compound  space group  observed  method  remark  calculated band gap [eV]
Li$_{4}$Fe$_{3}$AlO$_{8}$  P-4m2  -  HSE06  -  3.6
Cs$_{2}$Se$_{3}$  Cmc2$_{1}$  -  r²SCAN+rVV10  -  1.0
NdZnAsO  P4/nmm  band gap 1.9 eV (optical)  r²SCAN  4f levels left out  1.2
Cu$_{2}$ZnGeTeS$_{3}$  Cm  -  r²SCAN  -  0.4
Zn$_{2}$GeS$_{4}$  I-42m  -  HSE06  -  3.6
La5Mo4O16  P1  -  r²SCAN+U  -  1.3
Sc2V2O7  Fd-3m  -  r²SCAN+U  -  0.6
K$_{2}$SrCd$_{2}$O$_{4}$  C2/m  -  HSE06  -  2.7
Cu$_{2}$SiSe$_{3}$  Cc  -  HSE06  -  1.4
CaIn$_{2}$P$_{2}$  P6$_{3}$/mmc  -  r²SCAN+rVV10  -  0.9
CaBeAsF  P4/nmm  -  an optimally tuned hybrid with spin-orbit coupling  -  2.1
zincblende GaN  -  band gap 3.3 eV (zincblende, extrapolated to 0 K)  HSE06  -  3.0